{"formula": "cadmoselite (cadmium selenide)", "xc": "GAM", "V/N [Å3/atom]": 32, "experimental value": "volume = 28.05 Å³/atom (diffraction)"}
{"formula": "ScSeTe", "sg": "No. 2", "xc": "LDA", "remark": "without LO-TO splitting", "maximum zone-center phonon frequency (no LO-TO splitting) [1/cm]": 262}
{"formula": "Rh8Co", "sg": "I4/mmm", "xc": "PET-OMat-S (machine-learned potential)", "lowest optical-branch frequency at the BZ center (negative for an imaginary mode) [1/cm]": 131.7}
{"formula": "lanthanum lead oxide La5Pb2O12", "sg": "No. 12", "xc": "HSE06", "density of electronic states g(E) within roughly 0.4 eV on either side of the Fermi level [states/eV per atom]": 0.677}
{"formula": "Ir-Cd compound Ir3Cd7", "sg": "No. 229", "case": "-1% isotropic strain within the (111) plane", "xc": "OFR2", "theoretical energy gap [eV]": 0.0}
{"formula": "Cu2Ga2Sn", "sg": "P-3m1", "xc": "HSE12", "remark": "without LO-TO splitting", "maximum zone-center phonon frequency (no LO-TO splitting) [1/cm]": 165}
{"formula": "Bi2O2ClBr", "case": "two-dimensional structure, +1% equibiaxial in-plane strain", "xc": "HSE06", "theoretical direct gap Eg,dir [eV]": 3.978}
{"formula": "Ni-Au-Cu-Sn compound Ni2Au3CuSn6", "sg": "No. 162", "case": "P-31m-type order, 67% pairs of dissimilar atoms", "xc": "r2SCAN", "density of electronic states g(E) within roughly 0.4 eV on either side of the Fermi level [states/eV per atom]": 0.378}
{"formula": "MoWCoNi2Si4", "sg": "C2", "case": "at 16 GPa", "xc": "PBEsol", "theoretical energy gap [eV]": 0.0}
{"formula": "C22H25Br2NO2S2Pb", "sg": "No. 2", "xc": "optB88-vdW", "hole conductivity effective mass (directional harmonic mean) [m_e]": 3.980}
{"formula": "C2H6Cl5SeTa", "sg": "No. 36", "case": "+1.12% shear deformation between [001] and [100]", "xc": "LDA", "remark": "doubtful: the cell may not be fully relaxed", "effective mass of electrons [m_e]": 4.52}
{"formula": "MnGeSb2O8", "sg": "No. 65", "xc": "PBEsol", "remark": "not the ground state", "heat of formation [eV atom⁻¹]": -1.5}
{"formula": "Zr-In-Ga compound Zr3In2Ga", "sg": "No. 123", "xc": "GAM", "theoretical energy gap [eV]": 0.0}
{"formula": "MnCoNi2Al4", "sg": "P4/mmm", "xc": "PBEsol", "remark": "without LO-TO splitting", "maximum zone-center phonon frequency (no LO-TO splitting) [1/cm]": 398}
{"formula": "lead calcium oxide PbCa3O4", "sg": "No. 221", "xc": "WC", "incompressibility [GPa]": 111}
{"formula": "Hf-Re-Fe compound Hf2Re3Fe", "sg": "No. 166", "xc": "r2SCAN", "density [g/cm3]": 16.34, "mean NN distance [Å]": 2.739, "a [Å]": 5.191, "c-axis lattice parameter [Å]": 12.69, "⟨d⟩ from the Re site to its 6 NNs [Å]": 2.595}
{"formula": "hexagonal tungsten carbide", "case": "-3% [11-20] uniaxial strain", "xc": "LDA", "theoretical energy gap [eV]": 0.0, "experimental value": "unstrained WC (P-6m2): band gap = 0 eV (a metal, no gap)"}
{"formula": "C4F6", "sg": "R-3m", "xc": "PET-MAD-S 1.6+D3(BJ) (machine-learned potential)", "V/N [Å3/atom]": 13}
{"formula": "barium indate (Ba2In2O5)", "sg": "No. 14", "xc": "SevenNet-l3i5 (machine-learned potential)", "heat of formation [eV atom⁻¹]": -1.9}
{"formula": "Mg-Zr-In compound MgZrIn", "sg": "No. 129", "xc": "PBEsol", "incompressibility [GPa]": 65}
{"formula": "InBi2SbTe6", "sg": "No. 6", "xc": "HSE06", "theoretical direct gap Eg,dir [eV]": 1.091}
{"formula": "indium lead zirconium oxide In2PbZrO6", "sg": "No. 146", "xc": "SevenNet-l3i5+D3(BJ) (machine-learned potential)", "C44 [GPa]": 39.78, "Poisson's ratio (Hill)": 0.347, "aggregate compressional wave velocity VP [km s⁻¹]": 5.007, "polycrystalline shear wave velocity [km s⁻¹]": 2.424, "Debye temperature ΘD from the average sound velocity [K]": 335.9}
{"formula": "gallium(II) sulfide (GaS)", "sg": "No. 58", "xc": "DD-RSH-CAM", "theoretical energy gap [eV]": 3.0, "experimental value": "GaS (layered hexagonal, P63/mmc): band gap = 2.52 eV (photoconductivity spectroscopy)"}
{"formula": "Bi3SbSeTe5", "sg": "No. 160", "case": "(0001)-plane biaxial strain: +3%, cell clamped out of plane", "xc": "PET-OMat-S+D3(BJ) (machine-learned potential)", "strain energy [meV/atom]": 14.65, "avg. in-plane stress (+ = tension) [GPa]": 2.257}
{"formula": "Ag2SnTiTe4", "sg": "Fmm2", "xc": "PET-OMat-S (machine-learned potential)", "remark": "without LO-TO splitting", "maximum zone-center phonon frequency (no LO-TO splitting) [1/cm]": 261}
{"formula": "montroydite (mercury(II) oxide)", "sg": "No. 62", "xc": "optB88-vdW", "effective mass of electrons [m_e]": 1.15}
{"formula": "potassium magnesium tin silicide K4Mg2SnSi", "sg": "No. 38", "xc": "mBEEF", "hole conductivity effective mass (directional harmonic mean) [m_e]": 1.095}
{"formula": "La-Y-Pt-Ni compound LaYPt4Ni6", "sg": "No. 71", "case": "treated as non-magnetic", "xc": "r2SCAN", "V/N [Å3/atom]": 16}
{"formula": "HfBaSb2O8", "sg": "No. 12", "case": "(001)-plane biaxial strain: +1.5%, cell clamped out of plane", "xc": "LDA", "theoretical energy gap [eV]": 2.5}
{"formula": "Ba-Mg-Cu compound BaMgCu", "sg": "No. 129", "case": "same cell size and shape as BaMgAu", "xc": "LDA", "density of electronic states g(E) within roughly 0.2 eV on either side of the Fermi level [states/eV per atom]": 0.801}
{"formula": "Ni-Ag-Cu-Sn compound Ni2AgCu6Sn3", "sg": "No. 44", "case": "at a pressure of 20 GPa", "xc": "r2SCAN", "V/N [Å3/atom]": 13}
{"formula": "ZnBaGe2O6", "sg": "No. 148", "xc": "WC", "heat of formation [eV atom⁻¹]": -2.0}